Simulation summary

compound; symmetry; case; experiment; method; remark; result
YScTa2O8; P2; neutral oxygen vacancy (next to 1 Sc, 1 Ta and 1 Y), 24-atom cell, from the pure elements; -; DFT-PBE; doubtful: it includes the strain energy of another functional's geometry; ΔE_f 6.8 eV
Ba2CaOsO6; Fm-3m; -; -; DFT-PBEsol; not the ground state; "electronic DOS in a window of about ±0.4 eV centered on the Fermi energy 0.428 states/eV per atom; spin polarisation in the vicinity of the Fermi level 47.31 %; max. atomic spin moment m_s 1.098 Bohr magnetons"
titanium(II) oxide; -; (10-11)-oriented film, about 7 Å thick; -; DFT-PBEsol; -; WF 3.5 eV
InGaZnO4; R3m; (11-20) surface, 6.6 Å film; -; DFT-PBEsol; -; E_vac − E_CBM 4.8 eV
InGaPSb; R3m; (11-20) surface, 6.3 Å film; -; SevenNet-l3i5 (machine-learned potential); -; surface energy 0.3 J/m^2
AlBN2; P-4m2; neutral N vacancy, 32-atom cell; -; DFT-PBE; -; "net spin magnetisation per cell 0.999 Bohr magnetons; max. atomic spin moment m_s 0.135 Bohr magnetons"
BaFe2PbO6; P4/mmm; fluorine-on-oxygen substitution (6-fold site), 16.7% F; -; DFT-PBEsol; -; "electronic DOS in a window of about ±0.4 eV centered on the Fermi energy 0.309 states/eV per atom; spin polarisation in the vicinity of the Fermi level -32.13 %; net spin magnetisation per cell 6.864 Bohr magnetons; max. atomic spin moment m_s 2.853 Bohr magnetons"
wurtzite gallium monophosphide; P63mc; (10-10)-oriented surface, 13.4 Å film; GaP (P63mc): band gap = 2.19 eV (nanostructure, film, 10 K, photoluminescence excitation); DFT (LDA); -; calculated band gap E_g 1.3 eV
CaMnSi; P4/nmm; neutral calcium vacancy, 24-atom cell; -; DFT-PBEsol; -; "mean outward relaxation of the nearest neighbours around the defect -0.018 Å; max. displacement of host atoms 0.188 Å"
LaMn2Si2; I4/mmm; (101)-oriented surface, 3.8 Å film; -; DFT-PBE; -; magnetic moment 1.2 μ_B/atom
Ge4TeSe3; R3m; -; -; DFT (r2SCAN); -; "G_H 20.39 GPa; Hill-averaged Young's modulus 50.77 GPa; second-order elastic constant C11 88.36 GPa; second-order elastic constant C12 26.51 GPa; second-order elastic constant C13 25.06 GPa; second-order elastic constant C33 26.74 GPa"
Al2NP; P3m1; -; -; DFT-PBE; -; E_form -0.7 eV/atom
Cs2PbGeCl6; Fm-3m; -; -; DFT (r2SCAN); -; CBM effective mass 0.22 m_0
cubic caesium lead chloride; Pm-3m; -; density = 4.168 g/cm³ (cubic perovskite, 323 K, X-ray), a = 5.599 Å (cubic perovskite, above 47 C); DFT (r2SCAN); -; "D_calc 4.059 g/cm^3; average nearest-neighbor distance ⟨d_NN⟩ 3.072 Å; a-axis lattice constant 5.674 Å; mean nearest-neighbour (NN) distance of chlorine for a coordination number of 2 2.837 Å"
GaAlN2; Pmc21; (010)-oriented surface, 5.5 Å film; -; DFT-PBEsol; -; E_vac − E_CBM 3.6 eV
Ni2Cu3; C2/m; (100)-oriented surface, 7.2 Å film; -; DFT-PBEsol; -; "average nearest-neighbor distance ⟨d_NN⟩ 2.421 Å; slab thickness between the outermost nuclei 6.270 Å; shortest interatomic contact 2.415 Å"
Hf3CN2; P-3m1; -; -; DFT-PBE; -; bulk modulus B 257 GPa
TiSnO4; I-4m2; antimony-on-tin substitution, 1 in 5; -; DFT-PBE; doubtful: the moment doesn't fit the electron count, so bands are partly filled on this k-mesh; "calculated largest energy gap near the Fermi level 2.514 eV; calculated HOMO-LUMO gap 0.000 eV"
Bi3SbTe6; Pm; 2D sheet, 1 layer; -; PBE+D3(BJ); -; E_vac − E_CBM 4.3 eV
NbVB4; Immm; -; -; DFT-PBEsol; -; "electronic DOS in a window of about ±0.4 eV centered on the Fermi energy 0.380 states/eV per atom; orientationally averaged unscreened plasma frequency 6.197 eV; product of resistivity and electron mean free path, averaged over directions 7.065 10⁻¹⁶ Ω m²; ΔE_mix vs. P6/mmm NbB2 and P6/mmm VB2 30.03 meV/atom"
GeSi2C2Sn; Cm; -; -; vdW-DF-C09; -; calculated band gap E_g 0.0 eV
Zn2SeTe; P3m1; (11-20) surface, 6.2 Å film; -; DFT (LDA); -; surface energy 0.4 J/m^2
CoRuNi3Si10; Imm2; -; -; DFT (r2SCAN); -; "electronic DOS in a window of about ±0.4 eV centered on the Fermi energy 0.206 states/eV per atom; ΔE_mix vs. Immm Co2Ni3Si10 and Immm Ru2Ni3Si10 0.464 meV/atom"
Si3C2Ge; I-4m2; (100) surface, 8.1 Å film; -; DFT (r2SCAN); -; surface energy 1.4 J/m^2